Calculations on Hf$_3$Sc$_2$Zn (space group P4/mmm, No. 123) with r2SCAN yield a lowest ω$_{opt}$(Γ) (< 0 if imaginary) of 57.34 cm-1. With HSE06, we obtain for Ti2Se (space group P63/mmc) a V/N of 17.2 Å3/atom. When Ti2Se (Pnnm) is measured, the volume is 16.46 Å³/atom (diffraction). Calculations on BaCrF$_6$ (space group R$\bar{3}$m, No. 166) (+1% (0001) biaxial strain) with LDA yield a density of states within about 0.2 eV of the Fermi energy of 0.929 states/eV per atom, an electron spin polarization in an energy window around E$_F$ of 100 % and a largest local spin magnetic moment μ$_{spin}$ of 1.857 μ_B. Calculations on Pd$_2$AuIn$_4$ (space group C2/m, No. 12) (shear strain of +4.5% between the [010] and [001] directions) with r2SCAN yield a density of states within about 0.2 eV of the Fermi energy of 0.385 states/eV per atom, an energy relative to the unstrained structure of 4.486 meV/atom and a shear stress σ$_s$ of 1.447 GPa. Calculations on Mo$_3$Ge (space group P4/mmm, No. 123) with PET-OMAD-S (machine-learned potential) yield a V/N of 14.9 Å3/atom. With DD-r²SCANH, we obtain for BaMgBiH (space group P4/nmm) a calculated band gap of 1.56 eV. Calculations on TaRu$_5$ (space group Cmmm, No. 65) with r2SCAN yield a lowest ω$_{opt}$(Γ) (< 0 if imaginary) of 101.0 cm-1. Calculations on MoMn$_2$O$_6$ (space group P$\bar{3}$1m, No. 162) with PBEsol+SOC (remark: doubtful) yield a density of states within about 0.2 eV of the Fermi energy of 0.497 states/eV per atom, a largest local spin magnetic moment μ$_{spin}$ of 2.243 μ_B and a maximum on-site orbital magnetic moment (absolute value) of 0.062 μ_B. With PBEsol, we obtain for Pt$_3$Pd$_3$Ge$_2$Si (space group P$\bar{6}$, No. 174) an elastic modulus C$_{33}$ of 207.0 GPa, an elastic modulus C$_{44}$ of 83.87 GPa, a Poisson's ratio (Hill) of 0.389, a polycrystalline longitudinal sound velocity of 4.446 km/s, a v$_t$ (polycrystal) of 1.898 km/s and an elastic Debye temperature θ$_D$ of 260.0 K. With MACE-MPA-0 (machine-learned potential), we obtain for La6LuScO2 (space group Fm-3m) (+1% biaxial strain in the (001) plane) an energy relative to the unstrained structure of 1.309 meV/atom and a half-trace of the in-plane stress tensor (compression negative) of 0.758 GPa. Calculations on BaPb$_2$O$_3$ (space group Imma, No. 74) with HSE06 yield a calculated smallest direct gap of 2.229 eV. Calculations on calcium carbide-III (space group C2/m, No. 12) with PET-MAD-S 1.6+D3(BJ) (machine-learned potential) yield a lowest ω$_{opt}$(Γ) (< 0 if imaginary) of 113.2 cm-1. With mBEEF, we obtain for Li$_2$GaAlO$_4$ (space group I$\bar{4}$, No. 82) a formation energy per atom of -2.65 eV atom⁻¹. Calculations on Ca$_4$Ag$_3$AuP$_4$ (space group Imm2, No. 44) with PBEsol yield a formation energy per atom of -0.82 eV atom⁻¹. With PBEsol, we obtain for GdCuOSe (space group P4/nmm, No. 129) (+2.25% axial strain in the [100] direction) a magnetization M of 1.75 Bohr magnetons per atom. Calculations on AgHgPO4 (space group Pc) with r2SCAN (remark: without LO-TO splitting) yield an ω$_{max}$(Γ) of 1060 cm-1. With vdW-DF2, we obtain for InGaB2N4 (space group I-42m) a harmonic mean of the directional hole effective masses of 0.452 mₑ. Calculations on InGa2AlP4 (space group I-4) with r²SCAN+D4 yield a static relative permittivity of 11.1. With r²SCAN+rVV10+SOC, we obtain for K$_4$CaSnSe$_2$Te$_2$ (space group Pm, No. 6) a V/N of 40.0 Å3/atom. With PBEsol, we obtain for RbScCdF$_6$ (space group P312, No. 149) an electron band mass of 0.70 mₑ. Calculations on Tl3Ga3SeS2Te3 (space group P1) with rVV10 yield a lattice parameter along the a axis of 6.690 Å, a lattice parameter b of 6.830 Å, a c of 8.611 Å, a density of 6.178 g cm⁻³, an average nearest-neighbor distance ⟨d$_{NN}$⟩ of 2.541 Å and a minimum distance from S to its nearest neighbors of 2.279 Å. Calculations on Rb$_2$PoCl$_6$ (space group I4/m, No. 87) with LDA yield an electron band mass of 0.57 mₑ. Calculations on CaZnO$_2$ (space group R$\bar{3}$m, No. 166) with SevenNet-l3i5 (machine-learned potential) yield a V/N of 16.6 Å3/atom. With MACE-MPA-0 (machine-learned potential), we obtain for W$_2$Ti$_3$C$_5$ (space group P$\bar{6}$m2, No. 187) a V/N of 10.5 Å3/atom. With PBEsol, we obtain for BaPdZn$_2$Si (space group I4mm, No. 107) (shear strain of +3% between the [110] and [001] directions) (remark: without LO-TO splitting) an ω$_{max}$(Γ) of 285 cm-1. With LDA, we obtain for PdAuIn$_2$ (space group P$\bar{3}$m1, No. 164) (-3% (0001) biaxial strain) (remark: without LO-TO splitting) an ω$_{max}$(Γ) of 181 cm-1. Calculations on MgCdSSe (space group Pmm2) (-0.8% biaxial strain in the (010) plane) with PET-MAD-S 1.6+D3(BJ) (machine-learned potential) yield an isotropic average of the lattice thermal conductivity tensor at 300 K of 8.889 W m⁻¹ K⁻¹ and an average κ$_L$ at 300 K (isotopically pure) of 9.231 W m⁻¹ K⁻¹. Calculations on BiSb$_3$S$_4$Se$_2$ (space group Cm, No. 8) with evGW0@r²SCAN yield a calculated band gap of 0.74 eV. With HSE06, we obtain for NiZnTe (space group F-43m) a density of states within about 0.2 eV of the Fermi energy of 0.176 states/eV per atom, a mean carrier speed at the Fermi energy of 5.179 10⁵ m/s, a Hill-averaged shear modulus G$_H$ of 33.90 GPa, a Hill-averaged Young's modulus of 91.36 GPa, an elastic modulus C$_{11}$ of 136.1 GPa and an elastic modulus C$_{12}$ of 81.69 GPa. With r2SCAN, we obtain for MgLaCuAu (space group R3m, No. 160) a V/N of 22.3 Å3/atom. With r²SCAN0, we obtain for Na$_3$AgCl$_3$Br (space group Pm$\bar{3}$m, No. 221) a V/N of 22.7 Å3/atom. With HSE12+SOC, we obtain for MgYCuAsP (space group Cm, No. 8) a V/N of 19.9 Å3/atom.